Calculated properties

intermetallic LaCaNi4In2 (P-6m2) was studied in DFT (LDA), where its formation energy per atom equals -0.32 eV per atom.

Within DFT-PBEsol, YHfNO2 (I212121) is found to have a K_0 of 195 GPa.

Cd2Si2PSbAs2 (C2) (+2% uniaxial strain along [010]) was studied in DFT (LDA) (remark: without LO-TO splitting), where its highest phonon wavenumber at q = 0 (without LO–TO splitting) equals 451 cm⁻¹.

Within Stillinger-Weber (force field), Cd2Hg2SSe3 (P3m1) (remark: without LO-TO splitting) is found to have a highest phonon wavenumber at q = 0 (without LO–TO splitting) of 341 cm⁻¹.

Cd3Hg2SeTe4 (R3m) ((10-10) in-plane biaxial strain of -0.8%) was studied in DFT-r2SCAN, where its cell volume per atom equals 33.8 Å3/atom.

Within PET-MAD-S 1.6+D3(BJ) (machine-learned potential), Ca4Au2AsP (P2/m) (remark: without LO-TO splitting) is found to have a highest phonon wavenumber at q = 0 (without LO–TO splitting) of 269 cm⁻¹.

Na2InLaIBr5 (P1) was studied in DFT-PBEsol (remark: doubtful), where its reciprocal of the direction-averaged inverse hole effective mass equals 1.876 m0.

intermetallic Ag2ZnSn (I-4m2) was studied in MACE-MPA-0 (machine-learned potential), where its C44 equals 6.58 GPa, its polycrystalline Poisson's ratio ν (Hill average) equals 0.439, its longitudinal sound velocity v_l (polycrystalline) equals 2.898 km/s, its polycrystalline shear wave velocity equals 0.958 km/s and its Debye characteristic temperature from elastic data equals 121.3 K.

Within DFT-r2SCAN, RbZnCdBO3Cl2 (R3) is found to have a conduction-band effective mass of 0.54 m0.

Within DFT (LDA), ordered GaTe0.5Se0.5 (Pm) is found to have a reciprocal of the direction-averaged inverse hole effective mass of 0.159 m0, a G_Hill of 17.06 GPa, a modulus of elasticity (Hill average) of 42.77 GPa, a highest Γ-point phonon frequency of the simulation cell of 299.0 cm⁻¹, a formation energy referenced to the R3m phases of GaSe and GaTe of 14.07 meV atom⁻¹ and a polycrystalline Poisson's ratio ν (Hill average) of 0.254.

strontium selenide (SrSe3) (P-421m) (in the unit cell of SrS3) was studied in WC, where its calculated smallest direct gap equals 1.115 eV.

Within rVV10, B19 TiAu is found to have a cell volume per atom of 17.5 Å3/atom. When TiAu (Pm-3m) is measured, the volume is 17.23 Å³/atom (diffraction).

geikielite (MgTiO3) (-4.5% uniaxial deformation along [0001], cell otherwise fixed) was studied in MS1, where its E_strained − E_unstrained equals 19.98 meV atom⁻¹ and its σ_uniaxial (tensile > 0) equals -13.66 GPa.

Within DFT-PBEsol, NaRbK2OI2 (I4mm) (remark: doubtful) is found to have a reciprocal of the direction-averaged inverse hole effective mass of 1.539 m0.

Within DFT-HSE06, cubic perovskite SrFeO3 (Pm-3m) (uniaxial [001] strain of +1.5%) is found to have a net magnetic moment μ of 0.80 μB per atom. When unstrained SrFeO3 (Pm-3m) is measured, the saturation moment per atom is 0.7 μB (in a saturating field, 4 K, pulsed-field magnetization along [111]).

Within DFT-PBEsol, rock-salt InN (Fm-3m) is found to have a crystal density of 8.510 g cm⁻³, a mean nearest-neighbour distance of 2.325 Å, a unit-cell edge length a of 4.650 Å and a mean bond length between the In site and its 6 nearest neighbours of 2.325 Å. Experimentally, InN (wurtzite, P63mc) has a density of 6.88 g/cm³ (300 K).